Simulation summary

* orthorhombic GeIr (Pnma, orthorhombic): PBE0 a-axis lattice constant 5.618 angstrom, unit-cell parameter b 3.436 angstrom, c-axis lattice parameter 6.365 angstrom; vs measured: a = 5.605, b = 3.484, c = 6.296 Å (orthorhombic MnP-type, Pnma setting, single crystal X-ray diffraction, on the paper's own axes)
* BaMn2As2 (I4/mmm): HSE local spin moment on Mn 4.24 μB; vs measured: ordered moment = 3.9 μB (ThCr2Si2 type, for Mn)
* HoRh2 (Fd-3m): OFR2 mean atomic volume 17 A^3/atom; vs measured: volume = 17.06 Å³/atom (diffraction)
* vacancy-ordered double perovskite cesium hexaiodotellurate: HSE calculated minimum direct band gap 2.33 eV
* wakefieldite (yttrium orthovanadate): r²SCAN0 calculated band-gap energy 5.7 eV; vs measured: optical gap = 4.0 eV (absorption edge, approximate)
* monoclinic magnesium tungsten oxide: BLYP a-axis lattice constant 4.762 angstrom, unit-cell parameter b 5.814 angstrom, c-axis lattice parameter 5.014 angstrom, lattice angle β 90.63 °; vs measured: a = 4.688 Å (single crystal, 293 K, single-crystal X-ray diffraction, on the paper's own axes)
* CdSc2S4 (Fd-3m): HSE calculated band-gap energy 2.0 eV; vs measured: optical gap = 2.3 eV (spinel, optical absorption)
* antifluorite beryllium carbide: r²SCAN+D3 calculated minimum direct band gap 4.68 eV